Simulation summary

| formula | symmetry | system | functional | remark | result | measured |
|---|---|---|---|---|---|---|
| FeRhCo2 | I-4m2 | - | r2SCAN+rVV10 | - | magnetization M 1.91 Bohr magnetons per atom | - |
| stannite Cu2CdSnSe4 | I-42m, no. 121 | Mn at the Cu position (Mn(Cu)), on 1 of 10 sublattice sites | vdW-DF2 | doubtful: the moment doesn't fit the electron count, so bands are partly filled on this k-mesh | net μ_spin per cell 4.391 μB; maximum local spin moment 4.401 μB | - |
| B1 Ni2 | I4/mcm, no. 140 | Te at the B position (Te(B)), on 1 of 8 sublattice sites | hybrid DFT (HSE06) | - | density of electronic states g(E) within roughly 0.4 eV on either side of the Fermi level 0.299 states/eV per atom | - |
| WTe2 | - | S substituting for Te in a sheet, 1 in 24 | hybrid DFT (HSE06) | doubtful: it includes the strain energy of another functional's geometry | substitution energy E_sub -1.01 eV | - |
| La1 O4 Sr1(010) | Cm, no. 8 | 8.1 Å thick film | DFT-PBEsol | - | electron work function 4.29 eV | - |
| Bi1 C1 Hf2(11-20) | P63/mmc, no. 194 | 8.5 Å thick film | HSE12s | - | electron work function 4.14 eV | - |
| Ga1 O4 Sc1 Zn1 | R3m, no. 160 | neutral Zn vacancy defect (Vac(Zn)), 28-atom supercell, elemental reference states | DFT (r2SCAN) | - | energy of formation 6.41 eV | - |
| MnPtGe | P-6m2 | - | hybrid DFT (HSE06) | - | magnetization M 1.35 Bohr magnetons per atom | MnPtGe (P-62c): saturation moment per atom = 1.1 μB (powder, 1.8 K, SQUID magnetometry) |
| Ti3Nb2Ru5 | P4/mmm | (110) surface, 8.7 Å film | hybrid DFT (HSE06) | doubtful: it includes the strain energy of another functional's geometry | surface energy per unit area 2.57 J/m² | - |
| Hf1 Se4 Sn1 | P-3m1, no. 164 | vanadium at the Sn position, on 1 of 6 sublattice sites | DFT-PBEsol | - | calculated energy gap between occupied and unoccupied states 0.000 eV | - |
| Bi3 K6 Na6 Sb1 | Cm, no. 8 | - | PET-OMat-S (machine-learned potential) | - | ΔEf -0.38 eV/atom | - |
| CdZnS2 | Pmc21 | (110) surface, 6.8 Å film | DFT (LDA) | - | electron affinity (EA) 4.20 eV | - |
| palmierite-type Sr3V2O8 | - | Rh at the Sr position (Rh(Sr)) (10-fold site), on 1 of 6 sublattice sites | hybrid DFT (HSE06) | - | lattice constant a 5.646 Å; unit-cell parameter c 19.45 Å; mean dopant-site bond length (CN = 10) 2.678 Å; volume change per atom -2.466 % | - |
| Fr1 Ga1 S1 Se1(100) | P-1, no. 2 | 11.1 Å thick film | DFT-PBEsol | - | electron affinity (EA) 2.88 eV | - |
| Ag2 La1 Sr3 Zn2 | Cm, no. 8 | - | BEEF-vdW | - | ΔEf -0.27 eV/atom | - |
| Ba3 Ca8 Sr3 | P-1, no. 2 | neutral Ba vacancy defect (Vac(Ba)) (next to 2 Ba, 6 Ca and 4 Sr), 28-atom supercell | SCAN+rVV10 | - | density of electronic states g(E) within roughly 0.4 eV on either side of the Fermi level 1.301 states/eV per atom | - |